ZrTiSi₂O₈ (Pm) by DFT (PBEsol) → lattice constant a 5.067 Å, lattice constant b 5.771 Å, lattice constant c 7.729 Å, density 2.375 g/cm³, mean distance to the nearest neighbour 1.694 Å, β of the conventional cell 90.22 °
CdHgZn₃Te₅ (Cm) by DFT (PBEsol) → lattice constant a 22.90 Å, lattice constant b 4.403 Å, lattice constant c 6.259 Å, density 6.276 g/cm³, mean distance to the nearest neighbour 2.665 Å, β of the conventional cell 105.9 °
Ge₂SbGaTe₅ (P3m1), -0.75% biaxial strain in the (0001) plane by rev-vdW-DF2 → lattice constant a 4.163 Å, lattice constant c 16.90 Å, density 6.381 g/cm³, mean distance to the nearest neighbour 2.920 Å, shortest distance from Ga to its first shell of neighbours 2.773 Å, longest distance from Ga to its first shell of neighbours 3.088 Å
ZnSiO₃ (Ibam), +1.5% uniaxial strain along [100] by DFT (PBEsol) → lattice constant a 9.494 Å, lattice constant b 10.78 Å, lattice constant c 5.485 Å, density 3.347 g/cm³, mean distance to the nearest neighbour 1.690 Å, shortest distance from Si to its first shell of neighbours 1.627 Å [measured: unstrained ZnSiO3 (ilmenite, R-3): density = 5.253 g/cm³ (X-ray density, powder X-ray diffraction)]
δ-WN (P-6m2), +3% biaxial strain in the (0001) plane by DFT (PBE) → lattice constant a 2.953 Å, lattice constant c 2.848 Å, density 15.27 g/cm³, mean distance to the nearest neighbour 2.221 Å, shortest distance from W to its first shell of neighbours 2.221 Å, longest distance from W to its first shell of neighbours 2.221 Å [measured: unstrained WN (hP2, P-6m2): a = 2.9 Å; unstrained WN (hexagonal, P-6m2): density = 15940 kg/m³]
alpha-Ga2O3 (R-3c), +3% biaxial strain in the (0001) plane by DFT (PBEsol) → lattice constant a 5.155 Å, lattice constant c 13.15 Å, density 6.169 g/cm³, mean distance to the nearest neighbour 1.964 Å, shortest distance from Ga to its first shell of neighbours 1.964 Å, longest distance from Ga to its first shell of neighbours 2.105 Å [measured: unstrained Ga2O3 (R-3c): a = 4.982, c = 13.433 Å (powder); unstrained Ga2O3 (α, R-3c): density = 6.48 g/cm³ (293 K)]
ordered Ge₀.₅Si₀.₅O₂ (C2) by DFT (PBEsol) → lattice constant a 4.985 Å, lattice constant b 8.915 Å, lattice constant c 8.448 Å, density 2.915 g/cm³, mean distance to the nearest neighbour 1.650 Å, β of the conventional cell 91.31 °
Li₂Ag₃In₃ (Cm), -1.5% biaxial strain in the (001) plane by DFT (PBE) → lattice constant a 8.707 Å, lattice constant b 4.425 Å, lattice constant c 8.870 Å, density 7.479 g/cm³, mean distance to the nearest neighbour 2.873 Å, shortest distance from In to its first shell of neighbours 2.847 Å